DFT results

Task: estimate the DFT-r2SCAN result for RbIrF6 (R-3m, no. 166).
Answer: net magnetic moment 0.00 μB/atom

Task: estimate the r2SCAN+DMFT at 600 K with a fixed double counting, paramagnetic result for CoOs3 (P-6m2, no. 187) (double counting: fixed, kelvin: 600).
Answer: paramagnet's gap by DMFT 0.0 eV

Task: estimate the r2SCANh result for MgNi4O8 (R-3m, no. 166).
Answer: formation energy -1.34 eV/atom

Task: estimate the GW (G₀W₀@r2SCAN) result for LuBi3O6 (R-3, no. 148).
Answer: computed band gap 3.74 eV

Q: What does DFT-r2SCAN give for In2Ti2O7 (C2/m, no. 12)?
A: The computed band gap is 3.80 eV.

Q: What does DFT-r2SCAN give for SrH(OH) (P21/m, no. 11)?
A: The volume is 14.1 Å³/atom.

Task: estimate the DFT-r2SCAN result for BaZnO2 (P3121).
Answer: volume 16.8 Å³/atom
In the lab, it shows a volume of 16.84 Å³/atom (diffraction).

Task: estimate the DFT-r2SCAN result for Ni5Si2 (Cccm, no. 66).
Answer: bulk modulus 220 GPa